Calculated properties

Crystal	Space group	Case	Method	Remark	Formation energy per atom [eV atom⁻¹]	measured
Sm5Si3C	P6_3/mcm, no. 193	-	DFT (r2SCAN)	-	-0.63	-
PtHg2	P4/mmm, no. 123	-	r2SCAN0	-	-0.21	formation enthalpy -5.5 kcal/mol
BaTi5O11	P2_1/c, no. 14	-	r2SCAN0	-	-3.43	-
half-Heusler TiPtSn	F-43m, no. 216	-	r2SCAN0	-	-1.06	-
Rb6Co3Cl14	P1	-	r2SCAN+U+rVV10	-	-1.57	-
monoclinic CuO	-	-	B3LYP	-	-0.79	formation enthalpy -157 kJ/mol (298 K)
Sm5Ir2	C2/c, no. 15	-	DFT (r2SCAN)	-	-0.63	-
Y2OCl2	C2/m, no. 12	-	r2SCAN+rVV10	-	-2.82	-
NaPuWMoO8	I-4	-	DFT (r2SCAN)	-	-2.60	-
Na6OsO6(O2)	P-1	-	DFT (r2SCAN)	-	-1.46	-
α-Ti2O3	-	-	r2SCAN0	-	-3.31	formation enthalpy -1520 kJ/mol (α, 298 K)
Ba2Ni2Zn	C2/m, no. 12	-	r2SCAN+rVV10	-	-0.11	-
Rb5Re2N6	C2/c, no. 15	-	DFT (r2SCAN)	-	-0.41	-
Heusler Ni2TiSn	-	-	MS2	-	-0.47	formation enthalpy -187 kJ/mol (298 K, direct reaction calorimetry)
Ge0.875V0.125S	Pnma, no. 62	randomly mixed alloy	r2SCAN+rVV10	The cell didn't keep the structure that is given, since its layers have bonded to each other (one V-S contact between them has closed from 3.18 to 2.51 Å), so its values are those of a distorted form	-0.34	-
C30H15IN9	P1, no. 1	-	r2SCAN+rVV10	-	0.22	-
Y6IO12	R-3, no. 148	-	DFT (r2SCAN)	-	-3.17	-
Heusler Mn2VGa	Fm-3m, no. 225	-	r2SCAN0	-	-0.42	-
Ca6MgRh2	Immm	-	DFT (r2SCAN)	-	-0.27	-
B2 TiFe	-	-	r2SCANh	-	-0.14	formation enthalpy -0.2332 eV/atom (298 K, solution calorimetry in liquid Al)
Tl2CaPaSe4	P2/m	-	r2SCAN+rVV10	-	-1.38	-
PbAu3O6	C2/m, no. 12	-	DFT (r2SCAN)	-	-0.40	-
B-type Sm2O3	-	-	DFT (r2SCAN)	-	-3.71	formation enthalpy -437.9 kcal/mol (monoclinic, 298 K)
IrSn2	Fm-3m, no. 225	-	LAK	-	-0.23	-